At the r²SCAN+U level, PbBeMnO4 in Pnma shows a bulk modulus of 114 GPa.

In the lab, SrMnO3 (P63/mmc) shows a Néel temperature of 270 K (4H, lower transition, three-dimensional order). At the r²SCAN+U+rVV10 fit to orders, Monte Carlo level, 4H-SrMnO3 in P63/mmc shows a Néel temperature from energy mapping of 159 K.

As measured, Pb2MgTeO6 (Fm-3m) has a volume of 12.72 Å³/atom (diffraction). At the r2SCAN level, Pb2MgTeO6 in Fm-3m shows a volume per atom of 12.7 A^3/atom.

According to r2SCAN, Sr3MnBi2O in P4/nmm has a D_calc of 6.02 g/cc, an energy relative to competing phases of 50 meV/atom and an E_coh of 3.69 eV per atom.

At the r2SCAN level, CdMnS2 in P3m1 shows a D_calc of 4.10 g/cc, an energy relative to competing phases of 19 meV/atom and an E_coh of 3.50 eV per atom.

According to r²SCAN+rVV10, BiIrSe2S in Pnma has a computed band gap of 0.80 eV.

At the r²SCAN+U level, V2F7 in C2/c shows a largest atom-resolved magnetic moment of 1.52 Bohr magnetons, a volume magnetization μ0M of 0.00 T and an energy by which FM order is favored over the best competing order of -1.2 meV per magnetic atom.

According to r²SCAN+rVV10 with independent particles and G0W0's gap, where absorption reaches 1 per μm, BaCdS2 in Pnma (gap: G0W0, wavelength: 589, thickness: 500) has an absorption onset (α = 1 μm⁻¹) of 3.22 eV.

At the PBE level, LaBiMn2O6 in Pmn2_1 shows a largest atom-resolved magnetic moment of 3.29 Bohr magnetons, a volume magnetization μ0M of 0.76 T, a spin polarization ratio at the Fermi energy (absolute value) of 100 % and an energy by which FM order is favored over the best competing order of 16 meV per magnetic atom.

According to PBE, WOs2 in I4/mmm has a formation energy of 0.12 eV per atom.

According to r²SCAN+rVV10, AgCu5I6 in P3m1 has a magnetic moment per atom of 0.00 Bohr magnetons per atom.

At the r²SCAN+rVV10 level, USbTe in P4/nmm shows a shear elastic modulus of 41 GPa and a Young's modulus (Y) of 102 GPa.

According to r2SCAN, ordered CsIn0.5Ga0.5H2 in Pmma has a formation energy of -0.28 eV per atom.

At the r²SCANh level, La4AsP3 in R-3m shows a computed direct band gap of 0.69 eV and a D_calc of 5.29 g/cc.

At the r2SCAN level, Mn2RuRh in Fm-3m shows a volume per atom of 13.6 A^3/atom.

According to HSE06, double perovskite La2CoMnO6 in P2_1/c has an Eg^HSE06 of 2.41 eV.

At the r²SCAN+rVV10 level, Al3RhO6 in P-1 shows a formation energy of -2.71 eV per atom.

According to r²SCAN+D4, GeAsH3Br4 in P2_1 has a D_calc of 3.32 g/cc and an energy relative to competing phases of 107 meV/atom.

According to HSE06, Cs2KTiF6 in I4/mmm has a largest atom-resolved magnetic moment of 0.71 Bohr magnetons, a volume magnetization μ0M of 0.06 T and an energy by which FM order is favored over the best competing order of 0.0 meV per magnetic atom.

At the r2SCAN level, GeSi4 in I41/a shows a formation energy of 0.00 eV per atom.

According to an optimally tuned hybrid (PBE-based, with a spin-orbit correction), LaTh2O4N in R3m has an excess of the minimum direct energy gap over Eg as predicted by the optimally tuned hybrid of 0.01 eV.

According to r²SCAN, by a search for non-collinear orders, TlCrSe2 in R-3m has a net magnetic moment (non-collinear calculation) of 3.01 μB per formula unit.

At the r2SCAN level, Li4Cr2Ti3O11 in C2/m shows a largest atom-resolved magnetic moment of 2.28 Bohr magnetons, a volume magnetization μ0M of 0.00 T and an energy by which FM order is favored over the best competing order of -20 meV per magnetic atom.

At the r²SCAN+U level, LiNiFeV2O8 in Cm (element: Li) shows an energy above the convex hull with all lithium removed of 53 meV/atom.